GGA-PBEsol gives Sn3Ge3Si6N16 [P1] (biaxially strained by -2.25% in the (010) plane, cell otherwise fixed) a mean electron effective mass of 0.36 electron masses.
GGA-PBEsol predicts that TiBaO3 [Cmcm] (external pressure of 4 GPa) has a density of 6.137 g/cm³, a mean distance to the nearest neighbour of 2.100 Å and a shortest distance from Ti to another atom of 1.948 Å. In experiments on TiBaO3 (tetragonal, P4mm) at ambient pressure, the density is 6.02 g/cm³ (calculated from crystal structure).
rVV10 predicts that BN [Fmm2] (+2.4% [100] uniaxial strain) has a hole mass (harmonic mean over directions) of 0.950 m_e, an energy relative to the unstrained cell of 12.66 meV/atom and a uniaxial stress, positive in tension of 18.59 GPa.
r²SCAN predicts that CuInIr4O8 [F-43m] has a density of states within about 0.4 eV of the Fermi level of 0.177 states/eV per atom.
HSE06@PBE gives In4Al4As7Sb [Pm] (-1% biaxial strain in the (001) plane) a computed band gap of 0.94 eV.
PET-OMat-S (machine-learned potential) gives Ca2SbTaO6 [I4/m] (external pressure of 6 GPa) a volume of 13.4 Å³ per atom.
GGA-PBEsol predicts that Cs3BrI2 [C2/m] (external pressure of 3 GPa) (remark: doubtful) has a hole mass (harmonic mean over directions) of 0.847 m_e.
GGA-PBE gives Li3AsO4 [I4/mmm] a formation energy of -1.61 eV per atom. Measurements on Li3AsO4 (Pmn21) find a formation enthalpy of -1702.4 kJ/mol (298.15 K).
GGA-PBEsol predicts that Al3CuGd [I4mm] has a volume of 18.0 Å³ per atom.
GGA-PBEsol gives MgCd3S2Se2 [Cmm2] (remark: doubtful) a static dielectric constant of 9.4.
AM05 predicts that GeSiN2O [Cm] (-2.4% equibiaxial strain in (001)) has an energy relative to the unstrained cell of 13.54 meV/atom and a mean in-plane stress, positive in tension of -6.961 GPa.
GGA-PBE gives NbZrN2 [P-6m2] (+3% equibiaxial strain in (0001)) a computed band gap of 0.00 eV.
r²SCAN gives fluorite-type CoSi2 [Fm-3m] (external pressure of 4.5 GPa) a computed band gap of 0.00 eV.
GGA-PBEsol predicts that fcc Ni has a volume of 10.4 Å³ per atom. In experiments on Ni (Fm-3m), the volume is 10.94 Å³/atom (diffraction).
EAM (force field) predicts that η2-CuAl (-2.4% equibiaxial strain in (001)) has an energy relative to the unstrained cell of 13.71 meV/atom and a mean in-plane stress, positive in tension of -7.014 GPa.
GGA-PBEsol predicts that ZrN [F-43m] has a formation energy of -1.56 eV per atom. Measurements on ZrN (Fm-3m) find a formation enthalpy of -87 kcal/mol (298 K).
GGA-PBEsol gives Al3InSc3N7 [I4mm] a shear modulus (Hill average) of 152.5 GPa, a Young's modulus (Hill average) of 368.9 GPa, an elastic constant C11 of 429.8 GPa, an elastic constant C12 of 62.46 GPa and an elastic constant C13 of 136.6 GPa.
GGA-PBEsol gives AlGaB2N4 [Cm] (biaxially strained by +2.4% in the (001) plane, cell otherwise fixed) a mean distance to the nearest neighbour of 1.689 Å, a shortest distance from N to its first shell of neighbours of 1.522 Å and a longest distance from N to its first shell of neighbours of 1.867 Å.
r²SCAN gives cubic PtBaAs a density of states within about 0.4 eV of the Fermi level of 0.410 states/eV per atom.
rSCAN gives MnLiAs [P4/nmm] a volume of 18.1 Å³ per atom. Measurements on MnLiAs (P4/nmm) find a volume of 18.72 Å³/atom (diffraction).
TPSS gives Mg2SiO4 [Fd-3m] (remark: doubtful: it includes the strain energy of another functional's geometry) an energy relative to the Pnma structure of 53.58 meV/atom.
r2SCAN+D3(BJ) gives BiSbSe3 [Cm] a mean electron effective mass of 0.15 electron masses.
PET-MAD-S 1.6 (machine-learned potential) predicts that NaAsNI [R3m] has a volume of 19.8 Å³ per atom.
r²SCAN gives 4H-ZnS [P63mc] an energy relative to the R3m (form 1) structure of -0.15 meV/atom.
GGA-PBE predicts that GaIn2AsSb2 [P3m1] has a lattice constant a of 4.492 Å, a lattice constant c of 11.01 Å, a density of 5.334 g/cm³, a mean distance to the nearest neighbour of 2.695 Å, a shortest distance from Sb to its first shell of neighbours of 2.686 Å and a longest distance from Sb to its first shell of neighbours of 2.880 Å.
GGA-PBEsol predicts that SnCuIn2 [C2/m] (external pressure of 1 GPa) has a density of states within about 0.2 eV of the Fermi level of 0.386 states/eV per atom and a mean Fermi velocity of 11.16 10⁵ m/s.
rev-vdW-DF2 gives Cd4S2SeTe [Pmm2] a volume of 24.8 Å³ per atom.
GGA-PBEsol gives Zr2Co2In [P4/mbm] (+1.5% uniaxial strain along [100]) (remark: doubtful: the k-mesh, or the interpolation on it, may be too coarse) a density of states within about 0.2 eV of the Fermi level of 0.899 states/eV per atom.
MACE-MPA-0 (machine-learned potential) gives CoFeB2 [I-4m2] (remark: without LO-TO splitting) a highest zone-center phonon frequency of 739 cm⁻¹.
LDA gives MoW2Si6 [C222] (+0.75% [100] uniaxial strain) a computed band gap of 0.00 eV.
rev-vdW-DF2 gives GaInSe2 [Cm] a formation energy of -0.51 eV per atom.
GGA-PBE predicts that NiPd [R-3m] (-0.75% equibiaxial strain in (0001)) has a strain normal to the (0001) plane of 0.563 %.